Simulation summary

According to PET-OMat-S (machine-learned potential), the indium aluminum nitride InAlN₂ (space group P3m1, trigonal) (pressurized to 1.5 GPa) has an average volume per atom of 13.1 A^3/atom.
According to PBEsol, Si₃C₂Ge (space group Pm, monoclinic) has a DOS within ~0.4 eV of EF of 0.128 states/eV per atom.
According to r²SCAN, cubic Laves phase yttrium dialuminide (constrained to the CaAl₂ lattice) has a DOS within ~0.2 eV of EF of 0.532 states/eV per atom.
At the LDA level, In₄Ga₄SSe₇ (space group P3m1, trigonal) shows a theoretical E_gap of 0.36 eV.
According to PBE, cubic SrZrO3 (space group Pm-3m) has an electron effective mass m* of 0.51 m₀.
At the rev-vdW-DF2 level, GeSb₂Se₂Te₂ (space group Imm2, orthorhombic) shows a heat of formation of -0.07 eV/atom.
At the PBEsol level, V2Se5 (space group I4/mmm) (at 3 GPa) shows a unit-cell parameter a of 6.367 Å, a unit-cell parameter c of 10.82 Å, a density ρ of 3.762 g/cm³, an avg. NN distance rNN of 2.262 Å, a shortest center-to-vertex distance in the Se coordination polyhedron of 2.203 Å and a maximum first-shell Se–neighbour separation r_max of 2.306 Å.
According to MACE-MPA-0 (machine-learned potential), ScCu2InO4 (space group P-3m1) (-1% biaxial strain in the (0001) plane) has a min. optical phonon freq. at Γ (imag. as negative) of 40.09 cm-1.
According to r²SCAN, Ag2InGaSe4 (space group I-4) has an average volume per atom of 26.5 A^3/atom.
At the PBEsol level, CdMnSSe (space group R3m, rhombohedral) (remark: not the ground state) shows a net magnetic moment μ of 1.25 μ_B/atom.
According to PBEsol, cubic CsPbF3 (space group Pm-3m) (-1.5% uniaxial strain along [001]) has a hole effective mass mh* harmonically averaged over directions of 0.311 m₀, a strain energy Es of 1.112 meV atom⁻¹ and a uniaxial stress (+ tensile, − compressive) of -1.516 GPa.
At the rev-vdW-DF2 level, the iron nickel silicide FeNi₃Si₈ (space group Cmmm, orthorhombic) (remark: doubtful: it includes the strain energy of another functional's geometry) shows a heat of formation of -0.38 eV/atom.
At the PBEsol level, SnGeO₄ (space group Pmn2₁, orthorhombic) (ε_[100] = +2%, uniaxial) shows a hole effective mass mh* harmonically averaged over directions of 1.448 m₀, a strain energy Es of 3.909 meV atom⁻¹ and a uniaxial stress (+ tensile, − compressive) of 5.910 GPa.
According to PET-OMAD-S (machine-learned potential), LiPt2 (space group Fd-3m) has a bulk modulus B0 of 156 GPa.
At the LDA (VWN) level, cubic hafnia (space group Fm3̄m, cubic) shows a theoretical direct band gap of 3.629 eV. As measured, HfO2 (monoclinic, P21/c) has a smallest direct gap of 5.61 eV (powder, 300 K, diffuse reflectance).
At the PBE level, TiHfCN (space group R3m, rhombohedral) (ε_[112̄0] = +0.5%, uniaxial) shows an average volume per atom of 11.1 A^3/atom.
According to rev-vdW-DF2, Mo4AlS8 (space group F-43m) (remark: doubtful: it includes the strain energy of another functional's geometry) has a heat of formation of -1.01 eV/atom.
According to PBEsol, ZnSc2O4 (space group Fd-3m) has a theoretical E_gap of 2.96 eV.
At the MACE-MPA-0 (machine-learned potential) level, W4GaAlC2 (space group P-6m2) shows an elastic modulus C44 of 119.3 GPa, a Voigt-Reuss-Hill Poisson ratio ν_VRH of 0.312, a longitudinal wave speed cL in a polycrystal of 5.022 km s⁻¹, a polycrystalline transverse sound velocity of 2.623 km s⁻¹ and a Debye temperature ΘD from the average sound velocity of 370.0 K.
According to LDA, Mn3Pt (space group P-4m2) (-2.25% biaxial strain in the (001) plane) has a DOS within ~0.4 eV of EF of 1.183 states/eV per atom and a maximum site-projected spin moment of 1.996 μB. In experiments on unstrained Mn3Pt (phase not stated), the ordered moment is 3 μB (for Mn, triangular structure, neutron diffraction).
According to MACE-MPA-0 (machine-learned potential), the iron copper selenide Fe₅CuSe₆ (space group R3̄, rhombohedral) (+1% (0001) biaxial strain) has an average volume per atom of 16.4 A^3/atom.
At the PBE level, the barium lead titanium oxide Ba₄PbTi₅O₁₅ (space group P4/mmm, tetragonal) shows an electron effective mass m* of 0.64 m₀.
According to vdW-DF-cx, R8 Ge (space group R-3) has a theoretical E_gap of 0.00 eV.
According to PBE, 18R-zinc sulphide has a theoretical E_gap of 2.04 eV. Experiment gives ZnS (sphalerite, F-43m) a band gap of 3.6 eV (at Γ).